Computed values

compound & space group & case & functional & remark & result & lab value \\
\hline
Ga$_{3}$ScO$_{6}$ & R3 & - & DFT-PBE & doubtful: it includes the strain energy of another functional's geometry & heat of formation -2.18 eV/atom & - \\
Y$_{2}$Sc$_{2}$InN$_{5}$ & I4/mmm & - & PET-OMAD-S (machine-learned potential) & - & lowest zone-centre optic mode frequency (negative when imaginary) 98.83 1/cm & - \\
hcp Sc & - & 4.5 GPa & revPBE & - & volume per atom 23.4 Å³/atom & Sc (P63/mmc) at ambient pressure: volume 24.81 Å³/atom (diffraction) \\
PbCdHgSn2S5 & I4mm & - & PET-OMAD-S (machine-learned potential) & - & heat of formation -0.41 eV/atom & - \\
Ga$_{5}$P$_{2}$As$_{2}$Sb & I$\bar{4}$m2 & - & DFT (LDA) & - & electron band mass 0.06 m_e & - \\
Au$_{2}$InSb & P2$_{1}$/m & - & DFT-PBE & - & volume per atom 23.1 Å³/atom & - \\
CdS & P6$_{3}$/mmc & -1% uniaxial deformation along [11$\bar{2}$0] & DFT (LDA) & - & computed bandgap energy 0.47 eV & unstrained CdS (wurtzite, P63mc): band gap 2.53 eV (300 K) \\
tetragonal spinel ZnMn$_{2}$O$_{4}$ & - & - & DFT-PBEsol & - & net spin moment 0.00 μB per atom & - \\